Calculated properties

TiSi₃O₈ in C2/m, monoclinic (+2.25% biaxial strain parallel to (010), zero out-of-plane strain) was studied in PBE (remark: doubtful), where its CBM effective mass equals 2.32 m_e.
Within PBEsol, ScBi₂GaO₆ in R3̄, rhombohedral is found to have a C13 of 48.37 GPa, a C33 of 180.4 GPa, a C44 of 52.52 GPa, a polycrystalline Poisson's ratio ν (Hill average) of 0.259, a polycrystalline longitudinal sound velocity of 4.964 km s⁻¹ and a polycrystalline transverse sound velocity of 2.833 km s⁻¹.
Within PBE+D3(BJ), TaWSe4 in P-3m1 (-1.6% uniaxial strain along [1-100]) is found to have a V/N of 20.4 Å^3/atom.
Within PBE, CsLi₃O₂ in P3̄m1, trigonal is found to have a ρ_calc of 2.292 g/cm3, an average distance from each atom to its closest neighbor of 2.067 Å, a lattice parameter along the a axis of 5.388 Å, a c-axis lattice parameter of 5.351 Å and an average distance from the Li site to its 2 nearest neighbors of 1.755 Å.
Zn3SeTe2 in C2/m was studied in r2SCAN, where its density of states N(E) averaged over approximately EF ± 0.4 eV equals 0.249 states/eV per atom.
Ge₂SbAsTe₅ in P3m1, trigonal (+1.5% biaxial strain parallel to (0001)) was studied in rev-vdW-DF2, where its strain perpendicular to the (0001) plane equals -1.567 %.
ScSnInC₂ in P4̄m2, tetragonal was studied in TPSS, where its theoretical band-gap energy equals 0.00 eV.
Within PBE, MgRuSb₂ in R3m, rhombohedral is found to have a density of states N(E) averaged over approximately EF ± 0.2 eV of 0.746 states/eV per atom and an avg. Fermi velocity vF of 4.031 10⁵ m/s.
ZrTiN2 in P4/mmm was studied in PBE, where its V/N equals 11.0 Å^3/atom.
Within HSE06, GeSi₂O₆ in C2, monoclinic is found to have a theoretical minimum vertical band gap of 6.494 eV.
Within PET-OMAD-S (machine-learned potential), B2 AlPd in Pm-3m (+0.8% uniaxial strain along [110]) is found to have a lowest zone-center optical phonon frequency (negative if imaginary) of 230.7 cm-1.
Within SevenNet-0 (machine-learned potential), Pb3HfNb2O9 in Cmmm (-1.2% biaxial strain in the (001) plane) is found to have a total energy per atom referenced to zero strain of 4.220 meV per atom and a half-trace of the in-plane stress tensor (compression negative) of -4.097 GPa.
HgInGaS₄ in Aem2, orthorhombic was studied in PET-OMat-S (machine-learned potential), where its E_form equals -0.47 eV/atom.
Within r2SCAN, CaLaAuSi3 in Amm2 (-0.75% biaxial strain in the (001) plane) is found to have a distance from La to its farthest first-shell neighbor of 3.306 Å and a strain perpendicular to the (001) plane of 0.425 %.
Within LDA, Cd₂AsBr in R3m, rhombohedral is found to have a lowest zone-center optical phonon frequency (negative if imaginary) of 28.98 cm-1.
Al₈P₇Sb in R3m, rhombohedral was studied in MACE-MPA-0 (machine-learned potential) (remark: without LO-TO splitting), where its highest-frequency Γ mode without LO–TO splitting equals 453 cm-1.
Within PBE, Hg2SSe in R-3m is found to have a density of states N(E) averaged over approximately EF ± 0.2 eV of 0.504 states/eV per atom, an avg. Fermi velocity vF of 4.944 10⁵ m/s, a GH of 16.83 GPa, a Young's modulus E in the Hill approximation of 46.27 GPa, a C11 of 85.48 GPa and a C12 of 50.66 GPa.
NaV₂S₄ in P2/m, monoclinic (keeping the NaCr₂S₄ lattice) was studied in PBEsol, where its density of states N(E) averaged over approximately EF ± 0.2 eV equals 0.920 states/eV per atom, its spin polarization P close to the Fermi level equals 92.32 % and its maximum atom-resolved spin moment equals 1.578 μ_B.
Within r2SCAN+rVV10, V₃S₄ in C2/m, monoclinic (spins antiparallel between neighbouring (010) planes) is found to have a magnetization M of 0.00 Bohr magnetons per atom.
NbZrO4 in P-4m2 (-1.5% biaxial strain in the (110) plane, other dimensions held) was studied in PBE, where its density of states N(E) averaged over approximately EF ± 0.2 eV equals 0.647 states/eV per atom, its total energy per atom referenced to zero strain equals 6.657 meV per atom and its half-trace of the in-plane stress tensor (compression negative) equals -6.462 GPa.
Within PBE, BaPbOS in R3m (-1% uniaxial strain along [0001]) (remark: doubtful) is found to have a hole effective mass (harmonic mean over directions) of 0.776 m_e.
L12 HfAl3 in Pm-3m was studied in LDA (remark: doubtful), where its avg. Fermi velocity vF equals 7.673 10⁵ m/s.
Within PBEsol+U, rhombohedral BiFeO₃ in R3c, rhombohedral (under 10 GPa) is found to have a CBM effective mass of 1.31 m_e.
Within LAK, δ′-NbN in P63/mmc (+0.8% uniaxial strain along [1-100]) is found to have a density of states N(E) averaged over approximately EF ± 0.2 eV of 0.285 states/eV per atom and an avg. Fermi velocity vF of 4.255 10⁵ m/s.
Within PBEsol, LiRhIn₂ in Fm3̄m, cubic is found to have a C44 of 72.54 GPa, a polycrystalline Poisson's ratio ν (Hill average) of 0.322, a polycrystalline longitudinal sound velocity of 4.361 km s⁻¹, a polycrystalline transverse sound velocity of 2.233 km s⁻¹ and a Debye temperature from elastic wave velocities of 292.0 K.
Within PBE+D3(BJ), zinc-blende GaN is found to have a polycrystalline Poisson's ratio ν (Hill average) of 0.256, an empirical-model Hv of 15.70 GPa, a polycrystalline longitudinal sound velocity of 7.255 km s⁻¹, a polycrystalline transverse sound velocity of 4.152 km s⁻¹ and a Debye temperature from elastic wave velocities of 608.0 K. In the lab, it shows a Knoop hardness of 17.95 GPa (zincblende). In the lab, GaN (P63mc) shows a Poisson's ratio of 0.183 (298 K), a longitudinal speed of sound of 7.8 km/s (from the single-crystal elastic constants) and a transverse speed of sound of 4.444 km/s (single crystal, average of measured single-crystal elastic constants). In the lab, GaN (wurtzite, P63mc) shows a Debye temperature of 600 K.
Within AM05, Cr3Si-type Nb₃Sb (remark: doubtful) is found to have a density of states N(E) averaged over approximately EF ± 0.2 eV of 0.458 states/eV per atom.
Within LDA, löllingite (FeAs₂) (keeping the RuAs₂ lattice) is found to have an average distance from each atom to its closest neighbor of 2.418 Å and an average distance from the Fe site to its 6 nearest neighbors of 2.422 Å.
Within MACE-MPA-0 (machine-learned potential), CoPtCu in P3m1, trigonal is found to have a compression modulus of 184 GPa.
RuPdNi₂Ge₄ in Pm, monoclinic was studied in LDA (remark: doubtful: it includes the strain energy of another functional's geometry), where its E_form equals -0.37 eV/atom.
Within MACE-MPA-0 (machine-learned potential), MnFe₂Ni₃ in P2/m, monoclinic (+1% biaxial strain parallel to (001)) is found to have a V/N of 11.7 Å^3/atom.
Within PET-OMAD-S (machine-learned potential), InGaAsSb in Pmm2, orthorhombic (-0.75% biaxial strain parallel to (001)) is found to have a total energy per atom referenced to zero strain of 0.655 meV per atom and a half-trace of the in-plane stress tensor (compression negative) of -0.494 GPa.